Compound	Symmetry	expt.	Method	net magnetization [μB per atom]
MnFe$_{2}$Si	P4$_{2}$/mmc, No. 131	MnFe2Si (Fm-3m): saturation moment per atom = 0.55 μB (polycrystal, 3 K, vibrating sample magnetometry)	r²SCAN	1.80